First-principles data

orthorhombic Ta2Nb3C2N3 [Amm2], (001)-plane biaxial strain: -1% | LAK | D(E) averaged from about 0.2 eV below to about 0.2 eV above EF: 0.484 states/eV per atom
tetragonal Au2In2SnSb [P-4m2] | MACE-MPA-0 (machine-learned potential) | mean atomic volume: 26 Å³ per atom
Pb2SnSe3 [P-3m1] | GGA-PBE (remark: doubtful: the gap is so narrow that the bands may be crossed or inverted) | calculated direct gap Eg,dir: 0.119 eV [measured: Pb2SnSe3 (alloy, Fm-3m): band gap 0.1 eV (film, doped, 2 K, infrared Landau-level magneto-spectroscopy)]
tetragonal Sc2Ru3Pd3C2 [P-4m2] | PET-OMat-S (machine-learned potential) | Hill-averaged shear modulus GH: 50.73 GPa | aggregate Young's modulus Y (VRH): 139.8 GPa | elastic modulus C11: 321.1 GPa | elastic modulus C12: 130.5 GPa | elastic modulus C13: 130.1 GPa | elastic modulus C33: 298.2 GPa
orthorhombic plumbous oxide (PbO) [Pmn2_1], (010)-plane biaxial strain: +0.8% | rev-vdW-DF2 (remark: without LO-TO splitting) | highest Γ-point phonon frequency: 409 cm^-1
trigonal AuCuSnBi [P3m1] | GGA-PBE | D(E) averaged from about 0.2 eV below to about 0.2 eV above EF: 0.450 states/eV per atom | average vF: 7.751 10⁵ m/s | directionally averaged bare plasma frequency: 7.224 eV | Drude plasma frequency for light polarized in the basal plane: 7.655 eV | Drude ħω_p (c-axis component): 6.274 eV | direction-averaged resistivity scaling figure of merit (ρ0λ): 10.31 10⁻¹⁶ Ω m²
SiO2 [P6222] | GGA-PBEsol | mean atomic volume: 14 Å³ per atom [measured: volume 13.23 Å³/atom (diffraction)]
cubic BaSrHfSnO6 [F-43m] | GGA-PBE | calculated band gap: 3.8 eV
trigonal ordered Ta0.5Nb1.5VN3 [P3m1], (0001)-plane biaxial strain: -0.75% | MACE-MPA-0 (machine-learned potential) | E(ε) − E(0): 2.388 meV per atom | mean in-plane stress (negative in compression): -5.061 GPa
monoclinic ordered SnGe0.5Si1.5N4 [Pm], (001)-plane biaxial strain: +0.5% | HSE06@PBE | calculated direct gap Eg,dir: 3.416 eV
tetragonal La3Ti2N3O4 [I-4m2], uniaxial [001] strain of -1.5%, laterally clamped | GGA-PBEsol | average nearest-neighbor distance ⟨dNN⟩: 2.115 Å | shortest N nearest-neighbour distance: 1.902 Å | longest N–neighbour distance in the first coordination sphere: 1.955 Å
Ga4PAs3 [P3m1], at 1.5 GPa | TASK | conduction-band effective mass: 0.18 m_e [measured: GaP0.25As0.75 (alloy, F-43m): electron mass 0.15 m_e (5.7e+18 carriers per cm³, 300 K, n-type, reflectivity and Faraday rotation)]
fcc titanium, (110)-plane biaxial strain: -1.5% | PET-OMat-S (machine-learned potential) | mean atomic volume: 17 Å³ per atom [measured: unstrained Ti (P63/mmc): volume 17.64 Å³/atom (diffraction)]
trigonal ordered Ga0.75Al0.25P0.75Sb0.25 [P3m1] | DFT-LDA (remark: doubtful) | Hill-averaged shear modulus GH: 16.73 GPa | aggregate Young's modulus Y (VRH): 46.69 GPa | elastic modulus C11: 94.95 GPa | elastic modulus C12: 87.18 GPa | elastic modulus C13: 33.54 GPa | elastic modulus C33: 169.8 GPa
monoclinic Zn3P2O8 [C2/c], uniaxial [001] strain of +2.4%, laterally clamped | GGA-PBE | calculated band gap: 3.4 eV
trigonal YAl2Si2 [P-3m1] | r²SCAN | D(E) averaged from about 0.2 eV below to about 0.2 eV above EF: 0.304 states/eV per atom
monoclinic SrLaFe4O7 [C2] | r²SCAN | max. atomic spin moment ms: 3.720 μ_B
tetragonal BaSnZr2O6 [P4/mmm], at p = 4 GPa | GGA-PBE | mean atomic volume: 15 Å³ per atom
rhombohedral TaCrCN [R3m] | GGA-PBEsol | mean atomic volume: 10 Å³ per atom
Pd2GeIn [C222], at 10 GPa | r²SCAN | D(E) averaged from about 0.2 eV below to about 0.2 eV above EF: 0.433 states/eV per atom | average vF: 6.398 10⁵ m/s
tetragonal cesium triiodogermanate (CsGeI3) [P4/mbm] | HSE06+D3(BJ) | calculated band gap: 1.0 eV [measured: CsGeI3 (perovskite): band gap 1.6 eV]
GeS2 [Ibam] | SCAN | harmonic mean of the directional hole effective masses: 1.850 m_e
tetragonal VWGe2Si2 [P4/mmm], (001)-plane biaxial strain: -1% | GGA-PBEsol | calculated band gap: 0.0 eV
trigonal BeZnSeTe [P3m1], ε_biax = +3% in the (0001) plane, all other strains zero | MACE-MPA-0 (machine-learned potential) | E(ε) − E(0): 16.76 meV per atom | mean in-plane stress (negative in compression): 3.639 GPa